{"compound": "Ti₂NBr", "space_group": "Pmm2", "system": "+0.75% isotropic strain within the (001) plane", "method": "GGA-PBE", "volume [Å³/atom]": 14.4}
{"compound": "NbV₂TiSi₈", "space_group": "Pmm2", "method": "r²SCAN", "longest distance from Si to its first shell of neighbours [Å]": 3.011}
{"compound": "WS₃", "space_group": "Pm3̄m", "method": "revPBE", "remark": "doubtful: it includes the strain energy of another functional's geometry", "energy relative to the P6/mmm structure [meV/atom]": 40.90}
{"compound": "Zr₂CN", "space_group": "R3̄m", "method": "GGA-PBEsol", "volume [Å³/atom]": 12.3}
{"compound": "SnCO₄", "space_group": "Cc", "method": "GGA-PBEsol", "volume [Å³/atom]": 12.0}
{"compound": "cubic perovskite TiPbO₃", "method": "rev-vdW-DF2", "volume [Å³/atom]": 12.2, "lab value": "TiPbO3 (P4mm): volume 12.67 Å³/atom (158 K, diffraction)"}
{"compound": "AlN", "system": "at the lattice parameters of NbN", "method": "optB88-vdW", "theoretical smallest direct gap [eV]": 2.126, "lab value": "AlN (F-43m): smallest direct gap 5.93 eV (film, spectroscopic ellipsometry)"}
{"compound": "Al2TaNbO8", "space_group": "Cm", "method": "PW91", "remark": "doubtful: it includes the strain energy of another functional's geometry", "formation energy [eV/atom]": -3.05}
{"compound": "fcc Co", "system": "(001)-layered antiferromagnetic order", "method": "GGA-PBEsol", "magnetic moment [μB/atom]": 0.00, "lab value": "Co (fcc, Fm-3m): saturation moment per atom 1.8 μB"}
{"compound": "SnZrBa₂O₆", "space_group": "Fm3̄m", "system": "shear strain of +1.2% between the [001] and [110] directions", "method": "GGA-PBEsol", "remark": "doubtful", "hole mass (harmonic mean over directions) [m_e]": 1.175}
{"compound": "Zn₅MgO₆", "space_group": "P3m1", "system": "+2% uniaxial deformation along [11̄00]", "method": "r²SCAN", "energy relative to the unstrained cell [meV/atom]": 1.761, "uniaxial stress, positive in tension [GPa]": 2.559}
{"compound": "Al₄In₃P₃As₄", "space_group": "R3m", "system": "+0.8% uniaxial deformation along [0001]", "method": "GGA-PBEsol", "lattice constant a [Å]": 4.061, "lattice constant c [Å]": 70.52, "density [g/cm³]": 4.178, "mean distance to the nearest neighbour [Å]": 2.461, "shortest distance from P to its first shell of neighbours [Å]": 2.363, "longest distance from P to its first shell of neighbours [Å]": 2.563}
{"compound": "AuLiCl₂", "space_group": "P3m1", "method": "PET-OMat-S (machine-learned potential)", "volume [Å³/atom]": 23.7}
{"compound": "GeAl", "space_group": "Cmmm", "method": "GGA-PBEsol", "formation energy [eV/atom]": 0.15}
{"compound": "Sn₃Se₂Te", "space_group": "I4/mmm", "method": "GGA-PBEsol", "volume [Å³/atom]": 28.0}
{"compound": "In3GaS6", "space_group": "R3", "system": "+1.5% biaxial strain in the (0001) plane", "method": "r²SCAN", "lattice constant a [Å]": 6.592, "lattice constant c [Å]": 17.23, "density [g/cm³]": 4.659, "mean distance to the nearest neighbour [Å]": 2.521, "shortest distance from In to its first shell of neighbours [Å]": 2.566, "longest distance from In to its first shell of neighbours [Å]": 2.757}
{"compound": "CsRbClI", "space_group": "P4mm", "system": "-2.4% biaxial strain in the (001) plane", "method": "optB88-vdW", "volume [Å³/atom]": 45.8}
{"compound": "Cu₄SiP₁₀", "space_group": "R3m", "method": "MACE-MPA-0 (machine-learned potential)", "elastic constant C44 [GPa]": 29.52, "Poisson's ratio (Hill average)": 0.298, "longitudinal speed of sound in a polycrystal [km/s]": 5.630, "transverse speed of sound in a polycrystal [km/s]": 3.020, "elastic Debye temperature [K]": 391.9}
{"compound": "VWRu₂O₈", "space_group": "Cmmm", "method": "optB88-vdW", "density of states within about 0.4 eV of the Fermi level [states/eV per atom]": 0.601}
{"compound": "PdS₂", "space_group": "Pbca", "system": "+1.6% (010) biaxial strain, out-of-plane dimension fixed", "method": "PBE+D3(BJ)", "mean distance to the nearest neighbour [Å]": 2.169, "shortest distance from Pd to its first shell of neighbours [Å]": 2.337, "longest distance from Pd to its first shell of neighbours [Å]": 2.363}
{"compound": "Cd₂SO", "space_group": "P4/mmm", "system": "+1% isotropic strain within the (110) plane", "method": "PET-OMat-S (machine-learned potential)", "energy relative to the unstrained cell [meV/atom]": 1.445, "mean in-plane stress, positive in tension [GPa]": 1.312}
{"compound": "Zn2SSe", "space_group": "P3m1", "system": "+3% biaxial strain in the (0001) plane", "method": "GGA-PBE", "lowest optical phonon at the zone centre (negative if imaginary) [cm⁻¹]": 59.10, "mean electronic relative permittivity": 6.591, "long-wavelength refractive index (mean over directions)": 2.567}
{"compound": "Sn₃ZnO₄", "system": "free-standing 2D crystal, at the lattice parameters of CdSn₃O₄", "method": "r²SCAN", "remark": "doubtful", "ionization potential [eV]": 5.43}
{"compound": "AlZn₂CuS₄", "space_group": "I4̄2m", "method": "PW91", "electron effective mass [m_e]": 0.20}